Simulation summary

Within PBEsol+D3(BJ), Zn2Sb2O7 [C2/m] is found to have an average ε_∞ of 3.947 and a direction-averaged n(0) of 1.987. TiMoGeC3 [P3m1] was studied in MS-B86bl, where its heat of formation equals 0.28 eV atom⁻¹. LaAgCdSb2 [P3m1] was studied in optB88-vdW, where its atomic volume equals 29.8 A^3/atom. ScTaP [P4/nmm] was studied in MS-PBEl, where its atomic volume equals 17.4 A^3/atom. half-Heusler NbRuSb [F-43m] was studied in PET-MAD-S 1.6 (machine-learned potential), where its atomic volume equals 19.5 A^3/atom. Within r2SCAN+D3(BJ), Ti6Ga2O [P-3m1] is found to have a heat of formation of -1.01 eV atom⁻¹. pyrite-type GeN2 was studied in DFT-PBEsol, where its theoretical minimum direct energy gap equals 2.883 eV. MnFeCo6B4 [Amm2] was studied in DFT (r2SCAN), where its average nearest-neighbor distance around Fe (CN = 15) equals 2.471 Å. Within HSEsol, delafossite silver indium oxide (-1.2% uniaxial strain parallel to [1-100]) is found to have a lowest optical-branch frequency at the BZ center (negative for an imaginary mode) of 83.77 cm⁻¹. Within MACE-MPA-0 (machine-learned potential), SrCaAgP [F-43m] is found to have a v_L (polycrystal) of 3.375 km/s, a polycrystalline shear wave velocity of 1.624 km/s and an elastic-constant Debye temperature T_D of 184.2 K. Within hybrid DFT (HSE06), TlAlPAs [Cc] is found to have a heat of formation of -0.28 eV atom⁻¹. TiNbMoIr [F-43m] was studied in hybrid DFT (HSE06), where its theoretical band gap E_g equals 0.00 eV. Within DFT (r2SCAN), aluminium antimonide (AlSb) [F-43m] (+1.6% biaxial strain parallel to (110)) is found to have a lowest optical-branch frequency at the BZ center (negative for an imaginary mode) of 303.7 cm⁻¹, a lattice thermal conductivity at room temperature, averaged over x, y and z of 65.18 W m⁻¹ K⁻¹ and an average lattice thermal conductivity of the isotopically pure crystal at room temperature of 70.60 W m⁻¹ K⁻¹. Measurements on unstrained AlSb (F-43m) find a thermal conductivity of 0.56 W/(cm K). Within DFT-PBEsol, SrCu3Ga [I4mm] is found to have a near-Fermi-level density of states (DOS, window half-width ≈ 0.2 eV) of 0.447 states/eV per atom. Within DFT-PBEsol, C15 ZrCo2 [Fd-3m] is found to have a heat of formation of -0.37 eV atom⁻¹. In experiments on it, the formation enthalpy is -107 kJ/mol (298 K, direct synthesis calorimetry). Within SevenNet-l3i5 (machine-learned potential), Au5Si [P-62m] (remark: doubtful: it relaxed to a cell whose proportions differ from the given one's by over 8%) is found to have a heat of formation of 0.08 eV atom⁻¹. ScAlN2 [R3m] (-1% biaxial strain parallel to (11-20)) was studied in MVS, where its theoretical band gap E_g equals 3.59 eV. Ni2AuAg3 [P4/mmm] was studied in MACE-MPA-0 (machine-learned potential), where its atomic volume equals 15.6 A^3/atom. Within DFT (r2SCAN), AgGeP [R3m] (cell parameters taken from AgSiP) (remark: without LO-TO splitting) is found to have a highest Γ-point phonon frequency of 461 cm⁻¹. Within DFT (r2SCAN), Sn3SSe2 [C2/m] is found to have a density of 5.738 g/cm³, an average distance from each atom to its closest neighbor of 2.948 Å, an a-axis length of 21.88 Å, a unit cell dimension b of 4.208 Å, a lattice parameter c of 7.274 Å and a β (conventional cell) of 109.3 °. VPd3Se4 [P-43m] was studied in mBEEF, where its atomic volume equals 24.6 A^3/atom. Ba2ZnO2ClBr [I4mm] was studied in DFT (r2SCAN), where its electron effective mass equals 0.39 m₀. Ba2Ag [I4/mcm] (cell parameters taken from Ca2Ag) was studied in DFT (r2SCAN), where its average distance from each atom to its closest neighbor equals 3.203 Å and its mean distance between the barium site and the 4 closest atoms equals 3.203 Å. MgMn4Sn [F-43m] was studied in rSCAN, where its near-Fermi-level density of states (DOS, window half-width ≈ 0.2 eV) equals 1.211 states/eV per atom. wurtzite CdSe [P63mc] (-2.25% uniaxial strain along [11-20], other dimensions held) was studied in hybrid DFT (HSE06), where its theoretical minimum direct energy gap equals 1.550 eV. As measured, unstrained CdSe (P63mc) has a band gap of 1.74 eV (300 K). W2VC2Si [Amm2] was studied in optPBE-vdW, where its near-Fermi-level density of states (DOS, window half-width ≈ 0.2 eV) equals 0.528 states/eV per atom. Within PET-MAD-S 1.6 (machine-learned potential), Pb4GeSn3 [Amm2] (-2.4% biaxial strain in the (010) plane) is found to have an elastic strain energy of 8.997 meV atom⁻¹ and a ⟨σ_∥⟩ (tension positive) of -1.650 GPa. Within DFT (r2SCAN), CuSn2 [Fm-3m] is found to have a heat of formation of 0.09 eV atom⁻¹. Within DFT-PBEsol, RhSc2AlS6 [R-3] is found to have a direction-averaged hole mass m_h (harmonic mean) of 0.697 m₀, a modulus of rigidity (Hill average) of 40.13 GPa, an E_Hill of 102.6 GPa, a C11 of 127.6 GPa, a C12 of 42.84 GPa and a C13 of 58.93 GPa. Within DFT (r2SCAN), VMoF6 [R-3] (+2.25% uniaxial strain parallel to [11-20]) is found to have a max. atomic spin moment m_s of 1.923 μ_B, an elastic strain energy of 0.678 meV atom⁻¹ and a uniaxial stress (+ tensile, − compressive) of 0.743 GPa. Within MS2, lutecium (Lu) [P63/mmc] (+3% biaxial strain parallel to (11-20)) is found to have an atomic volume of 29.2 A^3/atom. Measurements on unstrained Lu (P63/mmc) find a volume of 29.50 Å³/atom (diffraction). Cu2HgSnSeS2Te [Cm] was studied in hybrid DFT (HSE06) (remark: doubtful), where its theoretical band gap E_g equals 0.50 eV.